crystal; symmetry; theory; result; experiment
F6KV; R-3; r2SCAN meta-GGA; magnetic moment per atom 0.00 Bohr magnetons per atom; -
Bi2Yb; Cmcm; linear response in PBEsol; electron-phonon coupling strength 0.31; electron–phonon coupling constant = 0.5 (by McMillan's formula, from Tc and Debye temperature)
C4HfNb4Sn; R-3m; r2SCAN meta-GGA; "density ρ 8.88 g/cm³; E_coh 7.28 eV atom⁻¹; electronic DOS g(E_F) 0.344 per eV per atom"; -
InS2Ta; P-6m2; r²SCAN+rVV10; average volume per atom 20.5 A^3/atom; -
C2N2Se2Zn; P212121; r2SCAN meta-GGA; E_f 0.13 eV atom⁻¹; -
K2BaSnSe4; I-42m; r2SCAN meta-GGA; calculated band gap 2.24 eV; -
Cu4MgSc; F-43m; DFT (PBE); magnetic moment per atom 0.00 Bohr magnetons per atom; -
Al2F12LiNa5; R3; r2SCAN meta-GGA; "electronic part of the relative permittivity (ε_el) 1.85; min. optical phonon freq. 65 cm-1; highest zone-centre vibrational frequency including the LO shift 688 cm-1; Pekar factor 1/ε_∞ − 1/ε_0 0.423"; -
La2MgO10Si3; P-1; HSE06 hybrid DFT; calculated smallest direct band-gap energy E_g,dir 6.72 eV; -
KNaSe3; Cmc21; DFT (PBE); average volume per atom 29.4 A^3/atom; -
AsCaSn; P4/nmm; r2SCAN meta-GGA; "density ρ 4.77 g/cm³; formation energy ΔE_cp relative to the most competing phases -3 meV/atom; E_coh 3.60 eV atom⁻¹; electronic DOS g(E_F) 0.24 per eV per atom"; -
CsI3Zn; P-1; r2SCAN meta-GGA; E_f -1.17 eV atom⁻¹; -
CaP2Rh2; I4/mmm; DFT (PBEsol); E_f -1.05 eV atom⁻¹; -
Cs2GeTeSe2; C2/m; r²SCAN+rVV10; E_f -0.98 eV atom⁻¹; -
HfPTc; Pnma; DFT (PBE); average volume per atom 15.5 A^3/atom; -
NaTlTe2; I4/mcm; r²SCAN+rVV10; average volume per atom 31.1 A^3/atom; -